With SevenNet-0 (machine-learned potential), we obtain for Nb3MoN4 (P-6m2) (remark: without LO-TO splitting) a highest-frequency Γ mode without LO–TO splitting of 577 cm^-1.
Calculations on fluorite CaF2 (under biaxial strain of -1.5% in the (001) plane) with PBEsol (remark: without LO-TO splitting) yield a highest-frequency Γ mode without LO–TO splitting of 338 cm^-1. In the lab, unstrained CaF2 (fluorite, Fm-3m) shows a highest zone-centre phonon of 323 cm⁻¹ (single crystal, 300 K, Raman spectroscopy).
Calculations on β-Sn (I41/amd) (-2.4% biaxial strain in the (001) plane, other dimensions held) with GFN1-xTB (tight binding) (remark: without LO-TO splitting) yield a highest-frequency Γ mode without LO–TO splitting of 235 cm^-1. In experiments on Sn (β-Sn, I41/amd), the highest zone-centre phonon is 126.6 cm⁻¹ (Γ5 mode, zero-pressure value of fit to pressure data, Raman spectroscopy).
Calculations on VWCS (R3m) with PBEsol (remark: without LO-TO splitting) yield a highest-frequency Γ mode without LO–TO splitting of 714 cm^-1.
With PBEsol, we obtain for D022 TiAl3 (I4/mmm) (under biaxial strain of +0.75% in the (001) plane) (remark: without LO-TO splitting) a highest-frequency Γ mode without LO–TO splitting of 340 cm^-1.
With PBEsol, we obtain for ScAlAs2 (P-4m2) (remark: without LO-TO splitting) a highest-frequency Γ mode without LO–TO splitting of 333 cm^-1.
Calculations on wurtzite HgS (P63mc) with PET-OMAD-S (machine-learned potential) (remark: without LO-TO splitting) yield a highest-frequency Γ mode without LO–TO splitting of 285 cm^-1. In the lab, HgS (cinnabar, P3121) shows a highest zone-centre phonon of 347.6 cm⁻¹ (powder, Raman spectroscopy).
Calculations on Ga2BAs2Sb (I-4m2) with MACE-MPA-0 (machine-learned potential) (remark: without LO-TO splitting) yield a highest-frequency Γ mode without LO–TO splitting of 386 cm^-1.
Calculations on rock-salt SrSe (Fm-3m) with PBE (remark: without LO-TO splitting) yield a highest-frequency Γ mode without LO–TO splitting of 127 cm^-1. Measurements on it find a zone-centre TO phonon of 141 cm⁻¹.
Calculations on TaCoCuAl (P4mm) with MACE-MPA-0 (machine-learned potential) (remark: without LO-TO splitting) yield a highest-frequency Γ mode without LO–TO splitting of 313 cm^-1.
With PBEsol, we obtain for PbCdSe2 (R-3m) (remark: without LO-TO splitting) a highest-frequency Γ mode without LO–TO splitting of 152 cm^-1.
With PBEsol, we obtain for Ti (P6/mmm) (remark: without LO-TO splitting) a highest-frequency Γ mode without LO–TO splitting of 224 cm^-1.
Calculations on PtAg (R-3m) (on the lattice of PtCu) with EAM (force field) (remark: without LO-TO splitting) yield a highest-frequency Γ mode without LO–TO splitting of 273 cm^-1.
Calculations on SrB6 (Pm-3m) with PET-OMAD-S (machine-learned potential) (remark: without LO-TO splitting) yield a highest-frequency Γ mode without LO–TO splitting of 1184 cm^-1.
With PBEsol, we obtain for Cu2SiO3 (Cmc21) (remark: without LO-TO splitting) a highest-frequency Γ mode without LO–TO splitting of 1020 cm^-1.
Calculations on WVN (R3m) with PBEsol (remark: without LO-TO splitting) yield a highest-frequency Γ mode without LO–TO splitting of 645 cm^-1.